Computed values

La3Ga5ZrO14 (P321, No. 150), copper in an interstitial position by r2SCAN, against HSE06's band edges -> defect's donor level, below the conduction-band bottom 1.14 eV, defect's deepest level, from the nearer band edge 2.06 eV, defect's acceptor level, above the valence-band top 4.45 eV
erbium titanate pyrochlore by r²SCAN -> bulk modulus 211 GPa; vs experiment: bulk modulus = 220 GPa (cubic pyrochlore, powder, high-pressure XRD equation of state)
(110) B2 FeCo surface by RPBE -> surface energy 2.08 J/m2
(011) SrLaZnRuO6 surface (Pc, No. 7) by r²SCAN (remark: may be polar) -> surface energy 1.22 J/m2
Sc5SbTe4 (R-3m) by r²SCAN -> shear modulus 39 GPa, Young's modulus 98 GPa
(510) Zr5S2 surface (C2/c, No. 15) by the study of adsorption in BEEF-vdW (on RPBE's structures) -> spread of the adsorption energy of H over BEEF-vdW's ensemble 0.11 eV
CoIn3Al8Sb12 (P1) by r2SCAN+rVV10 -> density 4.79 g/cm³, energy above competing phases 88 meV/atom, cohesive energy 3.33 eV/atom, states at Fermi level 0.17 per eV per atom
(111) C15 CaNi2 surface by PET-MAD, on structures that it relaxed and DFT didn't (remark: on (111), with the saddle 0.88 eV below the gas) -> barrier to splitting gaseous H2O by a learned potential, which relaxed the structures 0.00 eV
Mg7Cd24ZnTe32 (Fmm2) by HSEsol -> net magnetic moment 0.00 μB/atom
(111) ScZr3N surface (Pm-3m, No. 221) by r²SCAN -> surface energy 1.72 J/m2
Bi7Ru16AsO48 (Cm, No. 8) by r²SCAN -> volume 12.7 Å³/atom
(10-14) Ba7CaMn4Fe4O24 surface (R3m, No. 160) by r²SCAN (remark: perhaps lowered by a distortion) -> surface energy 0.75 J/m2
barium dititanate (C2, No. 5), neutral titanium monovacancy, Ti-rich regime by r²SCAN -> formation energy 12.46 eV
CeHfO4 (C2/c, No. 15) by r²SCAN -> formation energy -3.70 eV/atom
Mo2Si (I4/mcm, No. 140) by r²SCAN -> density 8.44 g/cm³, energy above competing phases 61 meV/atom, cohesive energy 5.62 eV/atom, states at Fermi level 0.72 per eV per atom
Lu8Y7AlO16(O2)8 (Cm, No. 8) by HSE -> calculated band gap with spin-orbit coupling 5.40 eV
Li4WO5 (I4, No. 79) by r²SCAN -> depth of the self-trapped hole's level 2.65 eV, hole self-trapping energy 1.04 eV, depth of the level of a hole self-trapped on O 2.65 eV
(001) Pd3Ag surface (I4/mmm, No. 139) by r²SCAN -> surface energy 1.56 J/m2
columbite-type zinc metavanadate by r2SCAN+U -> shear modulus 62 GPa, Young's modulus 166 GPa
(110) NiZnBi surface (F-43m, No. 216), non-spin-polarized by r²SCAN -> work function 4.43 eV
(0001) GaAl3O6 surface (R-3, No. 148) by DD-RSH-CAM, as a correction to r2SCAN (remark: from the mean of two faces 0.5 eV apart) -> ionisation energy by DD-RSH-CAM 8.69 eV, electron affinity by DD-RSH-CAM -0.03 eV
BaZn2O3 (Pna21) by r²SCAN -> bulk modulus 91 GPa
K2ZrTe3 (P21/c, No. 14) by HSE -> calculated band gap 0.73 eV
Li5Ni3Ti2O10 (P-1, No. 2) by r2SCAN+U -> shear modulus 84 GPa, Young's modulus 210 GPa
Ca2Zr7O16 (R-3, No. 148) by r²SCAN -> mean surface energy of the equilibrium shape 1.01 J/m², share of the equilibrium shape on its main form of face 84 %, flatness of the equilibrium shape 1, elongation of the equilibrium shape 1.25, sphericity of the equilibrium shape 0.837, formation energy of a 5 nm particle -3.575 eV per atom
(010) CsZnScSe3 surface (Cmcm, No. 63), atoms: as cut by r2SCAN+rVV10 -> semilocal ionisation energy 1.83 eV, semilocal electron affinity -0.15 eV
Ta8Zn (I4/mmm, No. 139) by r²SCAN -> density 15.86 g/cm³, energy above competing phases 51 meV/atom, cohesive energy 7.17 eV/atom, states at Fermi level 0.89 per eV per atom
Pa5Sc3 (P4/mmm, No. 123) by r²SCAN -> density 10.82 g/cm³, energy above competing phases 69 meV/atom, cohesive energy 5.43 eV/atom, states at Fermi level 1.73 per eV per atom
SrCa3O4 (Pm-3m), interstitial F by r2SCAN, against HSE06's band edges -> defect's donor level, below the conduction-band bottom 3.25 eV, defect's acceptor level, above the valence-band top 1.78 eV, defect's deepest level, from the nearer band edge 1.78 eV
Sc5SiSe5 (C2/m), (010) surface by r²SCAN -> surface energy 0.54 J/m2
Ca7V3N9 (P21, No. 4) by r²SCAN -> formation energy -1.33 eV/atom
(100) alpha-molybdenum monoboride surface, slab: large by RPBE -> adsorption energy of H by RPBE -0.82 eV